DFT results

KLuSn2O6 in P4/mmm by DFT-PBEsol -> bulk modulus 161 GPa
CNTiW in #160 by PW91 -> bulk modulus 296 GPa
C₆SnTi₅ in #12 by SevenNet-0 (machine-learned potential) -> bulk modulus 235 GPa
wurtzite cadmium selenide in #186 by r2SCAN+D3(BJ) -> bulk modulus 54 GPa; vs experiment: bulk modulus 53 GPa (wurtzite)
L12 Rh₃Ta by DFT-r2SCAN -> bulk modulus 286 GPa
Au₅Co₃ in #99 by EAM (force field) -> bulk modulus 176 GPa
TiN in Fm-3m, on the lattice of TiC by DFT-PBE -> bulk modulus 214 GPa; vs experiment: unstrained TiN (Fm-3m): bulk modulus 292 GPa
AlO₃Sc in #12 by MACE-MPA-0 (machine-learned potential) -> bulk modulus 160 GPa; vs experiment: AlO3Sc (orthorhombic perovskite, Pnma): bulk modulus 218 GPa (298 K)
AgS₃Ta in #161 by DFT-PBEsol -> bulk modulus 87 GPa
antifluorite magnesium plumbide by AM05 -> bulk modulus 36 GPa; vs experiment: bulk modulus 38.6 GPa
SeTe₂Zn₃ in #119 by DFT (LDA) -> bulk modulus 60 GPa
ordered InP₀.₅As₀.₅ in #115 by PBE+rVV10L -> bulk modulus 56 GPa
ordered Ga₀.₅Al₀.₅As in #156 by DFT-PBEsol -> bulk modulus 71 GPa
C₂Co₃Ni in #6 by SevenNet-0 (machine-learned potential) -> bulk modulus 271 GPa
ordered SiS₀.₅Se₁.₅ in #5 by PET-OMat-S (machine-learned potential) -> bulk modulus 19 GPa
CHf₂Si in #166 by PET-OMat-S (machine-learned potential) -> bulk modulus 160 GPa